First-principles data

## Ga₃AlAs₄ (space group Pm3̄m), substitutional Hg on the Al site, 1 out of 4
r²SCAN results
energy of substitution: 1.17 eV

## vacancy-ordered double perovskite rubidium hexachloroplatinate, neutral Cl vacancy defect, 36-atom supercell
PBE results
total spin magnetic moment of the cell: 1 μB
maximum local spin moment: 0.545 μB

## MgCdSn2O6 (space group R3), neutral Mg vacancy, 40-atom cell, from the pure elements
PBE results
defect formation enthalpy ΔH_f: 8.94 eV

## cadmium silicon arsenide (CdSiAs₂) (space group R3m)
PBE results
mean atomic volume: 25.7 Å³/atom

## TiHfSe₄ (space group P3̄m1), neutral Hf vacancy defect, 24-atom supercell, referenced to the pure elements
r2SCAN+D3(BJ) results
defect formation enthalpy ΔH_f: 7.80 eV

## orthorhombic germanium monosulfide, sheet, 4-layer stack
HSE06@PBE results
calculated minimum vertical band gap: 1.937 eV
experiment: bulk GeS (Pnma): smallest direct gap = 1.7 eV (single crystal, 20 K, photoreflectance)

## CuPt-ordered In2AsSb (space group R3m), (11-20) surface, 6.7 Å film
r²SCAN results
VBM depth below vacuum: 4.96 eV

## PZT 50/50 (Pb₂ZrTiO₆) (space group Pmm2)
r²SCAN results
remark: doubtful: it includes the strain energy of another functional's geometry
formation enthalpy: -2.68 eV per atom